Simulation summary

O1-NiO2 (space group P-3m1), -1.6% uniaxial strain along [1-100] / optB88-vdW (remark: doubtful: it relaxed to a cell whose proportions differ from the given one's by over 8%) / me* 0.77 m₀
Cd₆MgZnS₆Se₂ (space group Fmm2, no. 42), (010) in-plane biaxial strain of +3.6% / r²SCAN / d_max from Zn to its first coordination shell 2.424 Å / relative change in the (010) interplanar spacing -3.198 %
Hf₄Mn (space group Ibam, no. 72) / PBEsol / N(E) within ~0.2 eV of EF 1.175 states/eV per atom / spin polarisation near the Fermi level -7.47 % / max. atomic spin moment ms 0.765 μ_B
ScFeC2 (space group Amm2), on the lattice of ErFeC2 / HSE03 / net spin moment 0.57 μB per atom
Pd₅PbAs (space group P4/mmm, no. 123), (001) in-plane biaxial strain of -2.4%, no out-of-plane cell relaxation / OFR2 / reflectance R at λ = 589 nm 64.17 % / refractive index n (λ = 589 nm) 2.953 / extinction coefficient at 589 nm 4.163 / refractive index n (λ = 193 nm) 1.544 / extinction coefficient at 193 nm 1.775
silver indium selenide (space group Pmn2₁, no. 31) / HSE06 / N(E) within ~0.4 eV of EF 0.036 states/eV per atom
TaW₂B₄ (space group Immm, no. 71) / PET-MAD-S 1.6 (machine-learned potential) (remark: without LO-TO splitting) / highest-frequency Γ mode without LO–TO splitting 742 cm-1
FrAg₂CuS₂ (space group C2/m, no. 12) / GAM / harmonic average of the effective mass of holes over crystal directions 0.917 m₀ / modulus of rigidity (Hill average) 5.33 GPa / E_VRH 13.80 GPa / polycrystalline Poisson's ratio ν (Hill average) 0.294 / isotropic aggregate VP 1.994 km/s
HfPdNiGa (space group F-43m, no. 216) / HSE06 / N(E) within ~0.2 eV of EF 0.467 states/eV per atom / ⟨vF⟩ 5.157 10⁵ m/s
Ni₂SiSe₄ (space group Fd-3m, no. 227) / PBEsol / volume per atom 18.4 Å^3/atom
Cs₂Al₂Se₃S (space group Pm, no. 6) / LDA / formation enthalpy -1.22 eV per atom
Ag₄CuCl₅ (space group R3m, no. 160) / PBEsol / volume per atom 23.5 Å^3/atom
Sc6TeS4 (space group C2/m) / r²SCAN+rVV10 / volume per atom 19.7 Å^3/atom
LaCdGa (space group P6₃/mmc, no. 194) / PET-OMat-S (machine-learned potential) / modulus of rigidity (Hill average) 32.64 GPa / E_VRH 81.33 GPa / single-crystal elastic constant C11 111.0 GPa / single-crystal elastic constant C12 33.38 GPa / single-crystal elastic constant C13 35.25 GPa / single-crystal elastic constant C33 65.11 GPa
AlB₂NSb₂ (space group P3m1, no. 156) / r²SCAN / formation enthalpy -0.01 eV per atom
MgHgZn₂TeSe₃ (space group Cm, no. 8), (001) in-plane biaxial strain of -3% / HSE06 / calculated band gap 1.70 eV
TaTiPtAl3 (space group P-3m1), P-3m1 order with 62% unlike pairs / HSE06 / calculated band gap 0.00 eV
D022 TaPd₃ (space group I4/mmm, no. 139), (110) in-plane biaxial strain of -0.5% / r²SCAN / volume per atom 15.2 Å^3/atom [observed: unstrained TaPd3 (I4/mmm): volume 15.01 Å³/atom (diffraction)]
Ag₂MnSnS₄ (space group I-4, no. 82) / mBEEF (remark: doubtful: it includes the strain energy of another functional's geometry) / formation enthalpy -0.48 eV per atom
Zr2SiC (space group P63/mmc) / r²SCAN+SOC / N(E) within ~0.2 eV of EF 0.361 states/eV per atom
C₃Te₈ (space group P-1, no. 2), at p = 1 GPa / HISS+SOC / calculated direct gap Eg,dir 0.954 eV
Zr₂Te (space group P6₃/mmc, no. 194) / BLYP / volume per atom 26.0 Å^3/atom
Ti2TaW6 (space group C2/m) / HSE12 / volume per atom 16.0 Å^3/atom
HgMg₂S₂Se (space group R3m, no. 160) / HSE06 / density 4.366 g/cm3 / mean distance to the closest neighbouring atom 2.505 Å / lattice parameter a 4.139 Å / c 30.18 Å / mean bond length between the Mg site and its 4 nearest neighbours 2.495 Å